CrB-type scandium monosilicide [Cmcm, No. 63]; vdW-DF-cx; formation energy from the elements -0.90 eV atom⁻¹
orthorhombic potassium titanyl arsenate [Pna21, No. 33]; PBE+D3; formation energy from the elements -2.17 eV atom⁻¹
B2 YAu [Pm-3m]; r2SCAN+rVV10, corrected for spin-orbit coupling; formation energy from the elements -0.93 eV atom⁻¹
D024 Pd3Ti; DFT (r2SCAN); formation energy from the elements -0.66 eV atom⁻¹; vs measured: formation enthalpy = -260 kJ/mol
NaAl11O17 [P63/mmc]; HSEsol; formation energy from the elements -3.17 eV atom⁻¹
perovskite potassium tantalate; HSE06, corrected for spin-orbit coupling; formation energy from the elements -2.74 eV atom⁻¹; vs measured: formation enthalpy = -1408 kJ/mol (perovskite, powder, calorimetry)
monoclinic SnBa2CsS4Cl [P21/c, No. 14]; BLYP; formation energy from the elements -1.63 eV atom⁻¹
Hg3AsS4Cl [P63mc]; HSE06, corrected for spin-orbit coupling; formation energy from the elements -0.33 eV atom⁻¹
orthorhombic VMg2BiO6 [Pnma, No. 62]; RPBE; formation energy from the elements -2.16 eV atom⁻¹
cristobalite-type BPO4 [I-4]; B3LYP; formation energy from the elements -2.46 eV atom⁻¹
perovskite OsNaO3; optB86b-vdW; formation energy from the elements -1.41 eV atom⁻¹
FeB-type lanthanum monosilicide; BLYP; formation energy from the elements -0.62 eV atom⁻¹; vs measured: formation enthalpy = -130 kJ/mol (298 K)
triclinic Ta2Tl4S11 [P-1, No. 2]; r2SCAN0; formation energy from the elements -0.72 eV atom⁻¹
D0a Ni3Nb; r2SCAN+D3; formation energy from the elements -0.29 eV atom⁻¹; vs measured: formation enthalpy = -127.2 kJ/mol, or -0.3296 eV/atom (powder, calorimetry)
hexagonal Y5Si3 [P63/mcm, No. 193]; DFT (PBE); formation energy from the elements -0.73 eV atom⁻¹
orthorhombic ZnEuGeS4 [Fddd, No. 70]; B3LYP; formation energy from the elements -1.10 eV atom⁻¹